| crystal | symmetry | system | experiment | method | remark | theoretical band gap [eV] |
|---|---|---|---|---|---|---|
| CO4Si | Cmmm, orthorhombic | under an applied pressure of 4 GPa | - | HSE06@PBE | - | 4.28 |
| PZT 50/50 (Pb2ZrTiO6) | Pmm2, orthorhombic | ε_biax = -1% in the (010) plane | - | RPBE | - | 2.37 |
| rock-salt ZnO | Fm-3m | - | ZnO (hexagonal, P63mc): band gap = 3.3 eV | PBE+D3 | - | 0.75 |
| AgLi2Sb | Cmcm, orthorhombic | - | - | r²SCAN | - | 0.49 |
| Ga5AlN4As2 | P3m1 | +0.75% shear strain between [0001] and [1-100] | - | LDA | - | 0.00 |
| matlockite-type BaClF | P4/nmm, tetragonal | under an applied pressure of 2 GPa | - | HSE06@PBE | - | 6.81 |
| zirconium titanate (ZrTiO4) | P-4m2, tetragonal | - | ZrTiO4 (alloy, Pbcn): band gap = 3.65 eV (diffuse reflectance at room temperature) | rSCAN | - | 2.75 |
| Ruddlesden–Popper Ir2O7Sr3 | Ccce, orthorhombic | +1% uniaxial deformation along [100] | unstrained Ir2O7Sr3 (tetragonal Ruddlesden-Popper n=2, Ccce): band gap = 0.13 eV (quoted earlier experiment) | GGA-PBEsol | - | 0.00 |
| PdSi6Sr2Zn | Cm, monoclinic | under an applied pressure of 10 GPa | - | revPBE | - | 0.00 |
| Ag2BaTe4Zr | Cmm2, orthorhombic | +0.5% uniaxial deformation along [010] | - | B3LYP | - | 2.40 |
| L12 AgCu3 | - | ε_biax = +2% in the (001) plane, all other strains zero | - | r²SCAN | - | 0.00 |
| anatase (titanium dioxide) | - | +2% uniaxial deformation along [001] | unstrained TiO2 (anatase, I41/amd): band gap = 3.2 eV | GW (G₀W₀@PBE) | - | 3.75 |
| BiSbSe3 | - | 2D sheet | - | HSE06@PBE | - | 1.09 |
| AlGaIn2O6 | P-6m2, hexagonal | ε_biax = -4.5% in the (0001) plane, all other strains zero | - | GW (G₀W₀@PBE) | - | 4.04 |
| BaSrTa2O6 | Amm2 | at 16 GPa | - | r²SCAN | - | 0.00 |
| zinc-blende CdS | F-43m | - | band gap = 2.42 eV (sphalerite, 298 K) | HSE | - | 1.85 |
| GeSi6Sn | R3m, rhombohedral | ε_biax = +2.4% in the (0001) plane | - | B3PW91 | doubtful: the step to a band edge, which was taken from another method's bands, may not hold here | 0.87 |
| α-antimony tetroxide | - | - | band gap = 3.26 eV (powder, UV-vis absorption at room temperature) | SCAN | - | 2.38 |
| MgO2Sn | Cm, monoclinic | - | - | PBE0@PBE | - | 2.75 |
| aluminum tantalate (AlTaO4) | Cmc21, orthorhombic | ε_biax = +1.5% in the (001) plane | - | GGA-PBEsol | - | 3.02 |
| double perovskite AlO6SbSr2 | - | - | - | PW91 | - | 1.90 |
| AlBiO6Pb2 | Fm-3m, cubic | - | - | HSE06@PBE | - | 1.69 |
| AlGaN2 | Cm, monoclinic | - | - | GGA-PBEsol | - | 2.91 |
| SSeZn2 | P3m1, trigonal | - | - | r²SCAN | - | 2.08 |